First-principles data

| formula | space group | case | experiment | theory | remark | result |
|---|---|---|---|---|---|---|
| Mn4NbTi | F-43m | - | - | r²SCAN | doubtful | density ρ 7.425 g cm⁻³; mean NN distance 2.561 Å; cell parameter a 6.858 Å; average nearest-neighbor distance at the 16-coordinate Nb site 2.875 Å |
| HgBe3Te4 | P-43m | - | - | GFN1-xTB (tight binding) | - | polycrystalline longitudinal sound velocity 4.586 km/s; polycrystalline transverse sound velocity 2.614 km/s; elastic Debye temperature θ_D 300.5 K |
| PbGe3Te4 | R3m | 3 GPa | - | BEEF-vdW | - | energy at which optical absorption first reaches 10 per micrometre 1.084 eV; 589 nm reflectivity 64.15 %; index of refraction n for 589 nm light 5.102; absorption index k at 589 nm 4.437; index of refraction n for 193 nm light 0.865; absorption index k at 193 nm 1.732 |
| GaIn2PtZr4 | P4/mmm | - | - | r²SCAN | - | average volume per atom 20.2 Å³/atom |
| NbLaP2 | R-3m | fixed LaHfP2 cell | - | PBEsol+DMFT | - | calculated band gap 0.00 eV |
| AgGaSe2O8 | C2/m | - | - | HSE06+BSE | - | E_b^exc of the direct-exciton ground state 0.738 eV; BSE refractive index at 589 nm 1.855 |
| C26H8Br2F14N2O4 | P-1 | - | - | evGW0@r²SCAN | - | calculated band gap 3.88 eV |
| 6H-Ta2SrBa3O9 | - | (0001) in-plane biaxial strain of +2.4% | - | SevenNet-l3i5 (machine-learned potential) | - | strain-induced change in total energy 9.301 meV per atom; average in-plane stress (tensile positive) 3.539 GPa |
| MnFe8Ni3 | Pmmm | at 10 GPa | - | HSE03 | - | calculated band gap 0.00 eV |
| Ga2Cr5Ti | P-4m2 | [100] axis strained uniaxially by +1.5% | - | r²SCAN | - | near-Fermi-level density of states (DOS, window half-width ≈ 0.2 eV) 0.683 states/eV per atom; strain-induced change in total energy 2.273 meV per atom; applied uniaxial stress (σ > 0 for tension) 4.327 GPa |
| L21 AlFeNi2 | - | - | - | AM05 | - | formation energy -0.32 eV atom⁻¹ |
| Hg3Cd4S6Se | R3m | - | - | WC | doubtful: it includes the strain energy of another functional's geometry | formation energy -0.49 eV atom⁻¹ |
| Ca3BaO4 | Cmmm | - | - | PBEsol | - | formation energy -2.84 eV atom⁻¹ |
| PtCo4 | I4/m | magnetic ordering: 120° spiral | - | LDA | - | near-Fermi-level density of states (DOS, window half-width ≈ 0.4 eV) 2.225 states/eV per atom; largest single-site spin moment (m_max) 0.004 μB |
| TiLiRbF6 | P312 | - | - | r²SCANh | - | calculated smallest direct gap 6.753 eV |
| Sn2Ir2Mg | P-3m1 | - | - | OFR2 | - | average volume per atom 18.6 Å³/atom |
| Nb11Ti | Immm | - | - | r²SCAN | - | cell parameter a 4.651 Å; unit-cell edge length b 9.358 Å; cell length c 9.873 Å; density ρ 8.269 g cm⁻³; mean NN distance 2.832 Å; minimum first-shell distance around Ti 2.862 Å |
| C20Br14N4 | P-1 | 3 GPa | - | rVV10 | - | average volume per atom 16.6 Å³/atom |
| InBiTe3 | R3m | - | - | SCAN+rVV10 | - | formation energy -0.21 eV atom⁻¹ |
| MoZnPb2O6 | I4/m | - | - | MACE-MPA-0 (machine-learned potential) | without LO-TO splitting | highest-frequency Γ mode without LO–TO splitting 739 cm^-1 |
| Fe2Sb3 | R-3c | (0001) in-plane biaxial strain of +0.75% | - | PBEsol | - | net spin moment 0.19 μB per atom |
| Sn2Se3 | R-3 | - | - | r²SCAN | - | average volume per atom 28.8 Å³/atom |
| L10 RhV | - | [100] axis strained uniaxially by +2% | unstrained RhV (P4/mmm): volume 13.58 Å³/atom (diffraction) | r²SCAN | - | average volume per atom 13.5 Å³/atom |
| bcc Cr | - | (001) in-plane biaxial strain of -0.5% | unstrained Cr (Im-3m): volume 11.99 Å³/atom (diffraction) | r²SCAN | - | average volume per atom 11.1 Å³/atom |